Within DFT-r2SCAN, LiScZrO4 (P4322) is found to have a volume of 12.6 A^3/atom.
tetragonal Ba3La2Cu4O11 (I4mm, tetragonal) was studied in DFT-r2SCAN, where its volume equals 14.4 A^3/atom.
cubic YUAs2 (Fd-3m, cubic) was studied in DFT-r2SCAN, where its volume equals 25.2 A^3/atom.
hexagonal CsNaAg2Te2 (P-6m2, hexagonal) was studied in r2SCAN+rVV10, where its volume equals 31.3 A^3/atom.
Within DFT-r2SCAN, Zr2AlC MAX phase is found to have a volume of 17.4 A^3/atom.
Within r2SCAN+rVV10, monoclinic Ba2Pd4GaSn (P2/m, monoclinic) is found to have a volume of 24.4 A^3/atom.
Within DFT-r2SCAN, ScTiB4 (P6/mmm) is found to have a volume of 9.2 A^3/atom.
KAl(CO3)2 (R-3m) (no spin) was studied in DFT-r2SCAN, where its volume equals 11.2 A^3/atom.
rhombohedral InPaF6 (R-3m, rhombohedral) was studied in DFT-r2SCAN, where its volume equals 18.7 A^3/atom.
Rb2CuSbCl6 (Fm-3m) was studied in r2SCAN+rVV10, where its volume equals 26.7 A^3/atom.
orthorhombic HgFeI4 (I222, orthorhombic) was studied in r2SCAN+U+rVV10, where its volume equals 38.9 A^3/atom.
tetragonal B2PN (I-42d, tetragonal) was studied in r2SCANh, where its volume equals 8.6 A^3/atom.
Within r2SCAN+rVV10, orthorhombic KCuF4 (Pnma, orthorhombic) is found to have a volume of 13.9 A^3/atom.
Within r2SCAN+U, monoclinic LaFeRhO6 (P21/m, monoclinic) is found to have a volume of 12.9 A^3/atom.
Within r2SCAN+rVV10, monoclinic Tl2AgCuTe2 (P21/m, monoclinic) is found to have a volume of 25.8 A^3/atom.
Within r2SCAN+rVV10, tetragonal Ta2NbBr6Cl (I4/mmm, tetragonal) is found to have a volume of 27.7 A^3/atom.
LaRuGe (P4/nmm) was studied in DFT-r2SCAN, where its volume equals 22.2 A^3/atom.
Within r2SCAN+U, rhombohedral Gd3CrO6 (R-3, rhombohedral) is found to have a volume of 14.0 A^3/atom.
orthorhombic ThZrMn4 (Cmc21, orthorhombic) was studied in DFT-r2SCAN, where its volume equals 18.5 A^3/atom.
As measured, LaOF (P4/nmm) has a volume of 16.32 Å³/atom (diffraction). Within DFT-HSE06, tetragonal LaOF (P4/nmm, tetragonal) is found to have a volume of 16.1 A^3/atom.
Within DFT-r2SCAN, tetragonal LaRu2B2 (I4/mmm, tetragonal) is found to have a volume of 16.1 A^3/atom.
rhombohedral TiTeI (R3m, rhombohedral) was studied in r2SCAN+rVV10, where its volume equals 29.8 A^3/atom.
Within r2SCAN+rVV10, Eu(OH)2Cl (P21/m) is found to have a volume of 11.9 A^3/atom.
orthorhombic Ta2VCo2Si3 (Cmc21, orthorhombic) was studied in DFT-PBE, where its volume equals 13.4 A^3/atom.
Within r2SCAN+rVV10, cubic Rb2HgS2 (Pa-3, cubic) is found to have a volume of 39.3 A^3/atom.
Within r2SCAN+rVV10, trigonal NaMg2PCl2 (P-3m1, trigonal) is found to have a volume of 23.1 A^3/atom.
Within r2SCAN+rVV10, Ge2SiO6 (Cmc21) is found to have a volume of 10.7 A^3/atom.
Within DFT-r2SCAN, orthorhombic Cs4CuO3 (Cmcm, orthorhombic) is found to have a volume of 32.5 A^3/atom.
Within DFT-r2SCAN, orthorhombic Cs5Nb2Sn10 (Amm2, orthorhombic) is found to have a volume of 38.8 A^3/atom.
Within DFT-r2SCAN, monoclinic Cs3AlO3 (P21/c, monoclinic) is found to have a volume of 23.1 A^3/atom.
orthorhombic Ca2MnAs2 (Ibam, orthorhombic) was studied in DFT-PBE, where its volume equals 23.9 A^3/atom.
Measurements on BaSiN2 (Cmce) find a volume of 15.09 Å³/atom (150 K, diffraction). orthorhombic BaSiN2 (Cmce, orthorhombic) was studied in DFT-PBE, where its volume equals 15.5 A^3/atom.